DFT results

1. Al4CuAu (I422, no. 97), (100) slab, 9.2-Å-thick slab: PBE+D3 workfunction 4.11 eV
2. WMo (Cmme), (010) surface, 8.9 Å film: r2SCAN workfunction 4.75 eV
3. delta-WN (P-6m2), (11-20) surface, 7.2 Å film: LDA workfunction 4.85 eV; vs experiment: WN (phase not stated): work function = 5 eV
4. α-CrSr2O4, (001) slab, 6.3-Å-thick slab: PBEsol workfunction 2.54 eV
5. NbZrCN (P3m1, no. 156), (11-20) slab, 7.8-Å-thick slab: PBEsol workfunction 3.66 eV
6. B2 NiAl (Pm-3m), (110) surface, 10.2 Å film: PBEsol workfunction 4.84 eV; vs experiment: work function = 4.81 eV (CsCl structure (B2), (110) face, photoemission low-energy cutoff)
7. TiNi2AuZn2 (P4mm), (110) surface, 8.4 Å film: revPBE workfunction 3.86 eV
8. Pt2GeSi (Pmn2_1, no. 31), (100) slab, 5.5-Å-thick slab: PBEsol workfunction 4.87 eV
9. PtTiSi (Pnma, no. 62), (001) slab, 11.1-Å-thick slab: PW91 workfunction 3.98 eV
10. Hf2PtCu, (110) film, about 9 Å thick, with Zn for the outermost Cu: PBE workfunction 4.25 eV
11. boron phosphide (BP), neutral missing boron atom (V_B) in a sheet, 32-atom host supercell: LDA workfunction 5.45 eV
12. AgCo3 (I4/mmm, no. 139), (100) slab, 5.5-Å-thick slab: r2SCAN workfunction 4.43 eV
13. Al2SrSi2 (P-3m1, no. 164), (11-20) slab, 6.3-Å-thick slab: PBEsol workfunction 3.85 eV
14. titanium monosilicide (TiSi) (Cmmm, no. 65), (010) slab, 6.2-Å-thick slab: r2SCAN workfunction 3.53 eV
15. CdI2-type vanadium ditelluride, atomically thin sheet, layer number N = 1: PBE+D3(BJ) workfunction 4.50 eV; vs experiment: VTe2 (P-3m1): work function = 4.7 eV (film, 1 layer, (001) face, 300 K, synchrotron photoemission)
16. NiPtSi2, (010) thin film, film thickness ~12 Å, plane indexed on the ordered lattice, Ir replacing the outermost Pt atoms: LDA workfunction 5.09 eV
17. BiSbTe3, Cd substituting for Sb in a sheet, 1 in 4: PBEsol (remark: doubtful) workfunction 5.15 eV
18. Ni2CoSi6 (Immm, no. 71), (100) slab, 3.8-Å-thick slab: LDA workfunction 4.91 eV
19. SnSe2, Bi substituting for Sn in a sheet, 14.3% Bi: PBE workfunction 5.94 eV
20. gadolinium antimonide (GdSb), (001) thin film, roughly 9 angstroms thick: LDA workfunction 4.11 eV
21. GaAuMg2Li4 (R3m, no. 160), (11-20) slab, 11.5-Å-thick slab: RPBE+D3 workfunction 3.67 eV
22. lautite (CuAsS) (Pnma), (010) surface, 7.7 Å film: PBE workfunction 5.04 eV
23. NiCoMo2 (Pmmm, no. 47), (110) slab, 8.6-Å-thick slab: LDA workfunction 5.34 eV
24. FeSi-type chromium monosilicide, (001) slab, 4.5-Å-thick slab: PBEsol (remark: doubtful) workfunction 4.67 eV; vs experiment: CrSi (P213): work function = 3.47 eV (298 K)